When IrTe₂ in C2/m is calculated with r2SCAN meta-GGA, the calculated energy gap is 0.00 eV. In the lab, IrTe2 (C2/m) shows a band gap of 0 eV (a metal, no gap). When CePtZn in Pnma is calculated with r2SCAN meta-GGA (remark: the magnetic order is undecided), the net spin moment is 0.34 μB per atom. We ran r²SCAN+rVV10 on the (150) surface of LaGaBiSb in C2221 and found that its E_surf is 0.79 J/m². We ran r2SCAN meta-GGA on Li₂CaSiO₄ in I-42m and found that its energy of the self-trapped hole level above the valence band maximum is 2.28 eV and its EST (hole) is 0.727 eV. We ran GW (G₀W₀@r²SCAN) on Mg3Ta2O8 in R-3m (start: r²SCAN) and found that its calculated energy gap is 6.90 eV. When MnFe₄Si₃ in Amm2 is calculated with r2SCAN meta-GGA, the E_surf for the lowest-energy termination of the most easily formed face is 1.51 J/m² and the Φ (lowest-energy face, lowest-energy termination) is 4.41 eV. When the (111) Zr₁₅TiO₃₂ surface in P1 is calculated with r2SCAN meta-GGA, the E_surf is 1.15 J/m². When TiNiSi-type ScRuSi is calculated with r2SCAN meta-GGA, the formation enthalpy is -0.94 eV per atom. We ran r2SCAN meta-GGA on the (111) In₂Ir₂O₇ surface in Fd-3m (remark: on the second side of (111), with the saddle 0.22 eV below the gas) and found that its dissociative adsorption barrier of gas-phase H₂ (r2SCAN) is 0 eV. We ran r²SCAN+rVV10 on TiSn₂S₄ in Pbam and found that its formation enthalpy is -0.91 eV per atom. When Pd₅GaAl₂ in I4/mmm is calculated with r2SCAN meta-GGA, the net spin moment is 0.00 μB per atom. We ran r2SCAN meta-GGA on the (100) Rh₅Ge₃ surface in Pbam and found that its E_surf is 1.58 J/m². When Mg₂ZnO₃ in Cmc2₁ is calculated with G₀W₀@r²SCAN (with r²SCAN's spin-orbit coupling added), the calculated spin-orbit-corrected G0W0 minimum direct gap is 5.35 eV and the calculated Eg,dir − Eg (G0W0+SOC) is 0.00 eV. When Nb₃Te₄Se₂ in C2/m is calculated with r²SCAN+rVV10, the energy of exfoliation is 27.1 meV/Å^2. We ran r²SCAN+rVV10 on KLiSe in P4/nmm and found that its formation enthalpy is -1.42 eV per atom. We ran r²SCAN+rVV10 on the (011) Na₃Y(CO₃)₃ surface in Ama2 (remark: may be polar) and found that its E_surf is 1.04 J/m².